Simulation summary

V-Mo-Cr-Sn compound V5Mo3CrSn (#8) / DFT-PBE / ΔH_f -0.06 eV/atom
AuIn2 (P63/mmc) / DFT-PBE / ΔH_f -0.05 eV/atom [lab value: AuIn2 (Fm-3m): formation enthalpy -18 kcal/mol (298.15 K)]
Ge1 Pb2 Te3 (#156) / r2SCAN+rVV10 / total magnetic moment per atom 0.00 μB per atom
Li-Sn compound Li7Sn2 (#74) / DFT-r2SCAN / mean atomic volume 18.2 A^3/atom [lab value: Li7Sn2 (Cmmm): volume 17.84 Å³/atom (diffraction)]
Cl4 Cs3 Gd1 I2 (#15) / DFT-PBE / mean atomic volume 49.5 A^3/atom
Cl4 Eu1 La3 O4 (#99) / r2SCAN+D3 / total magnetic moment per atom 0.50 μB per atom
sodium cadmium selenide Na2CdSe2 (#72) / DFT-HSE06 / mean atomic volume 26.8 A^3/atom
MgS2 (Pa-3) / DFT-r2SCAN / ΔH_f -1.11 eV/atom